Simulation summary

At the vdW-DF-cx level, AgF2 (silver difluoride) in Immm ((010) biaxial strain, ε = +4.5%) shows a mean atomic volume of 14.3 Å^3/atom. Experiment gives unstrained AgF2 (Pbca) a volume of 13.80 Å³/atom (diffraction).

At the PBEsol level, Cs4Ge2Cl4IBr3 in Amm2 (remark: without LO-TO splitting) shows a highest phonon wavenumber at q = 0 (without LO–TO splitting) of 231 cm^-1.

According to HSE06+D3, SbAs3Se2Te4 in Pm has a calculated minimum direct energy gap of 0.617 eV.

At the PBEsol level, InAl2B2Sb4P in Imm2 (lattice parameters set to InAl2B2Sb4As values) shows a hole effective mass (harmonic mean over directions) of 0.157 m_e.

At the PET-MAD-S 1.6 (machine-learned potential) level, Pb5Ge2Sn3 in Imm2 shows a mean atomic volume of 35.8 Å^3/atom.

At the OFR2 level, NiAs-type PtSn in P63/mmc shows a mean atomic volume of 20.0 Å^3/atom. As measured, it has a volume of 19.91 Å³/atom (diffraction).

According to SevenNet-0 (machine-learned potential), Zn2HfSiO6 in R3 has a compression modulus of 224 GPa.

According to PBEsol, TiTa5Ge3 in R3 ((0001) biaxial strain, ε = +0.8%) has a mean atomic volume of 17.6 Å^3/atom.